Computed values

When orthorhombic HfSnS4 in Cmmm, orthorhombic is calculated with DFT (PBEsol) (remark: without LO-TO splitting), the highest zone-center phonon frequency is 390 cm⁻¹.

When GdScO3 in Pnma (+3% uniaxial strain along [100], other dimensions held) is calculated with hybrid DFT (HSE06) (remark: without LO-TO splitting), the highest zone-center phonon frequency is 637 cm⁻¹. In the lab, unstrained GdScO3 (Pnma) shows a highest zone-centre phonon of 669 cm⁻¹ (single crystal, polarized Raman scattering at room temperature).

We ran r²SCAN+D3(BJ)-ATM on LaAgOSe in P4/nmm (+2% uniaxial strain along [001]) (remark: without LO-TO splitting) and found that its highest zone-center phonon frequency is 443 cm⁻¹.

We ran DFT (PBEsol) on V2PtSi2 in Immm (remark: without LO-TO splitting) and found that its highest zone-center phonon frequency is 542 cm⁻¹.

When triclinic ordered GaAlTe0.5S1.5Se in P1, triclinic is calculated with MACE-MPA-0 (machine-learned potential) (remark: without LO-TO splitting), the highest zone-center phonon frequency is 452 cm⁻¹.

When Ga2Al5As5Bi2 in R3m is calculated with PET-OMat-S (machine-learned potential) (remark: without LO-TO splitting), the highest zone-center phonon frequency is 359 cm⁻¹.

When MgHg6Te7 in R3m is calculated with PET-OMAD-S (machine-learned potential) (remark: without LO-TO splitting), the highest zone-center phonon frequency is 248 cm⁻¹.

When orthorhombic ordered Sn0.5Ge2.5C in Cmm2, orthorhombic (pressurized to 4 GPa) is calculated with DFT (r2SCAN) (remark: without LO-TO splitting), the highest zone-center phonon frequency is 571 cm⁻¹.

We ran HSE03 on L12 ZrRh3 (+1.2% (111) biaxial strain) (remark: without LO-TO splitting) and found that its highest zone-center phonon frequency is 214 cm⁻¹.

We ran optB88-vdW on LiZn2GaS4 in I-42m (remark: without LO-TO splitting) and found that its highest zone-center phonon frequency is 411 cm⁻¹.

When IrPd2Zn in I4/mmm is calculated with DFT (PBEsol) (remark: without LO-TO splitting), the highest zone-center phonon frequency is 217 cm⁻¹.

We ran PET-OMat-S (machine-learned potential) on R-Nb2O5 (uniaxially strained by -3% along [001]) (remark: without LO-TO splitting) and found that its highest zone-center phonon frequency is 782 cm⁻¹. As measured, unstrained Nb2O5 (N, C2/m) has a highest zone-centre phonon of 995 cm⁻¹ (298 K).